## orthorhombic Sr$_2$TaNO$_3$ (space group Immm), (001) plane strained biaxially by +1.5%
GGA-PBEsol results
energy difference ΔE with respect to the unstrained lattice: 5.981 meV per atom
direction-averaged in-plane stress σ$_{ip}$ (positive for tension): 4.539 GPa

## cubic UPt$_4$Cd (space group F$\bar{4}$3m)
PBEsol+SOC results
remark: not the ground state
calculated E$_g$: 0.00 eV

## rhombohedral Sn$_5$Si$_2$C$_7$ (space group R3m)
r²SCAN+rVV10 results
crystal density: 6.071 g/cm³
average nearest-neighbor distance: 2.001 Å
cell parameter a: 3.037 Å
unit-cell parameter c: 75.37 Å
average distance from the Sn site to the atoms in its nearest-neighbour shell: 2.927 Å

## MnTiVO4 (space group Cm)
GGA-PBEsol results
remark: not the ground state
formation enthalpy: -2.22 eV atom⁻¹

## ZnGeO$_3$ ilmenite
HSE results
calculated lowest direct band-gap energy E$_{dir}$: 4.602 eV
hole effective mass m$_h$* harmonically averaged over directions: 1.996 m_0

## rhombohedral Ga$_2$Al$_2$B$_3$As$_7$ (space group R3m), pressure: 10 GPa
GGA-PBEsol results
volume: 17.0 Å^3/atom

## rhombohedral MnCo$_4$Te$_6$ (space group R$\bar{3}$), -3% equibiaxial strain in (0001), other strain components zero
GGA-PBEsol results
remark: not the ground state
average nearest-neighbor distance: 2.499 Å
shortest bond length from Te to its first coordination sphere: 2.483 Å
d$_{max}$ from Te to its first coordination shell: 2.587 Å

## hexagonal MnCo$_3$ (space group P6$_3$/mmc)
GAM results
volume: 12.1 Å^3/atom

## monoclinic C$_{10}$Br$_8$ (space group P2$_1$/c)
SevenNet-0+D3(BJ) (machine-learned potential) results
remark: without LO-TO splitting
maximum zone-center phonon frequency (no LO-TO splitting): 1482 cm^-1

## cubic TiPtPb (space group F$\bar{4}$3m)
r²SCAN results
cell parameter a: 6.298 Å
crystal density: 11.97 g/cm³
average nearest-neighbor distance: 2.727 Å

## trigonal Pt$_2$Ni$_3$Pb$_4$ (space group P3m1), (0001) plane strained biaxially by -0.75%
r²SCAN results
lattice strain perpendicular to the (0001) planes: 0.534 %

## hexagonal HfB$_2$
WC results
volume: 9.8 Å^3/atom
measured: volume = 9.90 Å³/atom (diffraction)

## pyrite-type SiN$_2$, (001) plane strained biaxially by +1.2%
r²SCAN results
remark: doubtful
hole effective mass m$_h$* harmonically averaged over directions: 0.722 m_0

## rhombohedral NaGaO$_2$ (space group R$\bar{3}$m)
DFT-LDA results
calculated lowest direct band-gap energy E$_{dir}$: 1.493 eV

## trigonal MnBeSeTe (space group P3m1), cell parameters taken from ZnBeSeTe
r²SCAN results
largest local spin magnetic moment μ$_{spin}$: 4.386 Bohr magnetons

## orthorhombic InS (space group Pnnm)
GGA-PBEsol results
B$_0$: 33 GPa

## orthorhombic PbMgLa$_2$O$_5$ (space group Immm)
MACE-MPA-0 (machine-learned potential) results
remark: without LO-TO splitting
maximum zone-center phonon frequency (no LO-TO splitting): 672 cm^-1

## L12 UAl$_3$
GGA-PBEsol results
volume: 18.9 Å^3/atom
measured: volume = 19.23 Å³/atom (diffraction)

## orthorhombic CaCd$_2$O$_3$ (space group Cmmm)
r²SCAN+rVV10 results
remark: doubtful: the gap is so narrow that the bands may be crossed or inverted
calculated E$_g$: 0.09 eV

## orthorhombic Ni$_5$Al$_6$ (space group Immm), (001) plane strained biaxially by +1%
GGA-PBEsol results
density of states within about 0.4 eV of the Fermi energy: 0.403 states/eV per atom
energy difference ΔE with respect to the unstrained lattice: 2.385 meV per atom
direction-averaged in-plane stress σ$_{ip}$ (positive for tension): 3.023 GPa

## trigonal MgAt$_2$ (space group P$\bar{3}$m1)
DD-RSH-CAM results
calculated E$_g$: 3.82 eV

## orthorhombic WRuIr$_2$O$_8$ (space group Cmm2), +1% [100] uniaxial strain
DFT-LDA results
density of states within about 0.4 eV of the Fermi energy: 0.509 states/eV per atom

## tetragonal Hg$_4$S$_3$Se (space group P$\bar{4}$m2)
MACE-MPA-0 (machine-learned potential) results
formation enthalpy: -0.15 eV atom⁻¹

## monoclinic Cs$_2$PbGe$_2$Te$_4$ (space group C2/m)
GGA-PBEsol results
formation enthalpy: -0.49 eV atom⁻¹

## cubic SrGeF$_6$ (space group Fm$\bar{3}$m)
GGA-PBEsol results
remark: doubtful
hole effective mass m$_h$* harmonically averaged over directions: 6.216 m_0

## cubic As$_4$GeS$_8$ (space group F$\bar{4}$3m), pressure: 1.5 GPa
rSCAN results
volume: 22.0 Å^3/atom

## Hg2Cd4S3Se3 (space group P3m1)
TASK results
effective mass of electrons: 0.12 m_0

## monoclinic Li$_2$NiBr$_5$ (space group Cm), (010) plane strained biaxially by +0.8%
HSE12 results
largest local spin magnetic moment μ$_{spin}$: 1.153 Bohr magnetons

## tetragonal Cs$_2$InBr$_5$ (space group P4/mmm)
DFT-LDA results
minimum optical phonon frequency ω$_{min}$ at the Γ point (imaginary modes negative): 33.38 cm^-1

## layered LiNbO$_2$
PBEsol+DMFT results
maximum long-time d-shell magnetic moment in the paramagnetic phase: 0.000 Bohr magnetons
largest instantaneous d-shell magnetic moment: 1.510 Bohr magnetons

## Cu4LiAl (space group C2/m)
PET-OMAD-S (machine-learned potential) results
remark: without LO-TO splitting
maximum zone-center phonon frequency (no LO-TO splitting): 503 cm^-1

## orthorhombic RbKS (space group Pnma)
r²SCAN results
hole effective mass m$_h$* harmonically averaged over directions: 1.793 m_0
G$_{VRH}$: 10.05 GPa
polycrystalline Young's modulus (Hill): 25.89 GPa
isotropic Poisson ratio (VRH): 0.289
aggregate compressional wave velocity V$_P$: 3.562 km/s